PBEsol run on zinc-blende beryllium selenide finished: average high-frequency dielectric constant = 6.120, polarization-averaged long-wavelength refractive index = 2.474, Δn (ne − no) = 0.000; vs measured: electronic permittivity 6.1
PET-OMat-S (machine-learned potential) run on rock-salt yttrium antimonide finished: bulk elastic modulus = 59 GPa; vs measured: bulk modulus 66 GPa (NaCl type)
PBEsol run on intermetallic FeCo (R-3m) (remark: doubtful) finished: total magnetic moment per atom = 1.88 Bohr magnetons per atom; vs measured: FeCo (Pm-3m): saturation moment per atom 2.4 μB (nearly complete atomic order)
TPSS run on orthorhombic ruthenium ditelluride, ε_[100] = +3.6%, uniaxial finished: E_strained − E_unstrained = 11.57 meV atom⁻¹, uniaxial stress σ (positive in tension) = 4.452 GPa
vdW-DF run on RbK₂Mn₂F₇ (rubidium potassium manganese fluoride) (I4/mmm) (remark: not the ground state) finished: average electron effective mass = 2.87 m_0
PET-OMat-S (machine-learned potential) run on PtPdAuCd (P2/m), +3% biaxial strain in the (001) plane, other dimensions held finished: E_strained − E_unstrained = 27.54 meV atom⁻¹, mean in-plane stress σ∥ (positive = tensile) = 7.895 GPa
GFN1-xTB (tight binding) run on WMo₃S₆Se₂ (Pm) (remark: doubtful: it relaxed to a cell whose proportions differ from the given one's by over 8%) finished: mean atomic volume = 18.0 Å³/atom
MS2 run on AlBAsSb (R3m) finished: N(E) within ~0.2 eV of EF = 0.122 states/eV per atom
PBEsol run on MoCoSiGe (Pmm2) finished: calculated VBM–CBM gap = 0.00 eV
PBE+D3(BJ) run on Zr₃STe₅ (P3m1), under biaxial strain of -1% in the (0001) plane finished: lattice constant a = 3.796 Å, lattice parameter c = 19.45 Å, ρ = 6.455 g/cm3, nearest-neighbor distance averaged over all atoms = 2.809 Å, min. S–1NN distance = 2.554 Å, maximum distance from S to its first-shell neighbors = 2.554 Å
PBEsol run on Sb₃GaAs₄ (P3m1), under 3 GPa pressure finished: mean atomic volume = 26.6 Å³/atom
r2SCAN run on Hf₃N₂O₃ (Cmcm), ε_[001] = +0.75%, uniaxial finished: maximum distance from O to its first-shell neighbors = 2.313 Å, average strain perpendicular to the loading direction = -0.170 %
PBEsol run on PbLaFe₂O₆ (lead lanthanum iron oxide) (R32) finished: total magnetic moment per atom = 0.64 Bohr magnetons per atom
PET-OMAD-S (machine-learned potential) run on Zn₂PCl, two-dimensional crystal finished: average in-plane Young's modulus of the sheet = 45.97 N/m
LDA run on SnGeO₂ (Pmn2₁) finished: calculated VBM–CBM gap = 1.51 eV
PBE+D3(BJ) run on InAl₄P₂As₃ (R3m), +2% strain along the [0001] axis, no transverse cell relaxation finished: hole effective mass (harmonic mean over directions) = 0.293 m_0
GW (G₀W₀@PBE) run on CsSnCl₂Br (P4/mmm), under biaxial strain of +3% in the (001) plane finished: calculated direct band gap = 1.745 eV; vs measured: unstrained CsSnCl2Br (alloy, Pm-3m): band gap 2.42 eV (diffuse reflectance)
PBE+D3(BJ) run on intermetallic PtPb₂ (P-3m1) finished: Debye temperature (elastic) = 116.4 K
PBEsol run on HgFeAl₄Se₈ (mercury iron aluminum selenide) (F-43m) finished: ρ = 5.430 g/cm3, nearest-neighbor distance averaged over all atoms = 2.508 Å, lattice constant a = 10.68 Å, mean bond length between the Se site and its 4 nearest neighbours = 2.549 Å
WC run on CoAg (R-3m), spins alternating (11-20) planes finished: mean atomic volume = 13.9 Å³/atom
PET-MAD-S 1.6+D3(BJ) (machine-learned potential) run on antimony sulfide (R-3m) (remark: without LO-TO splitting) finished: highest optical phonon frequency at Γ = 293 1/cm
PET-MAD-S 1.6 (machine-learned potential) run on In₂AsSb (P-4m2) finished: mean atomic volume = 31.6 Å³/atom
r2SCAN run on ScCd₂VO₆ (scandium cadmium vanadium oxide) (Cmc2₁) finished: maximum local spin moment = 0.000 μB
r2SCAN run on pyrochlore La2Ti2O7 (Fd-3m), -1% biaxial strain in the (001) plane finished: E_strained − E_unstrained = 2.620 meV atom⁻¹, mean in-plane stress σ∥ (positive = tensile) = -3.296 GPa
PBE run on Ge₃Sn (P-4m2), +2.4% strain along the [110] axis, no transverse cell relaxation finished: N(E) within ~0.2 eV of EF = 0.075 states/eV per atom, E_strained − E_unstrained = 3.815 meV atom⁻¹, uniaxial stress σ (positive in tension) = 1.967 GPa
PBE run on ScGa₂AlO₆ (scandium gallium aluminum oxide) (Cm), under biaxial strain of +1.5% in the (100) plane (remark: doubtful) finished: hole effective mass (harmonic mean over directions) = 2.451 m_0
PET-OMAD-S (machine-learned potential) run on C₃Si₂ (R3m), (0001) in-plane biaxial strain of +1.5%, no out-of-plane cell relaxation finished: E_strained − E_unstrained = 7.619 meV atom⁻¹, mean in-plane stress σ∥ (positive = tensile) = 8.085 GPa
r2SCAN run on cubic perovskite BaMoO3 (Pm-3m) finished: bulk elastic modulus = 194 GPa
LDA run on YAlN₂ (yttrium aluminum nitride) (P-6m2) finished: bulk elastic modulus = 162 GPa
PBE run on BaSrHfTiO₆ (F-43m), (110) in-plane biaxial strain of +3.6%, no out-of-plane cell relaxation finished: E_strained − E_unstrained = 37.84 meV atom⁻¹, mean in-plane stress σ∥ (positive = tensile) = 11.62 GPa
r2SCAN run on Pb5SiC2 (P3m1), -1.5% biaxial strain in the (0001) plane finished: mean atomic volume = 23.0 Å³/atom
PBE+U run on Mg₃MnV₈O₁₆ (magnesium manganese vanadium oxide) (Cm) finished: mean atomic volume = 11.3 Å³/atom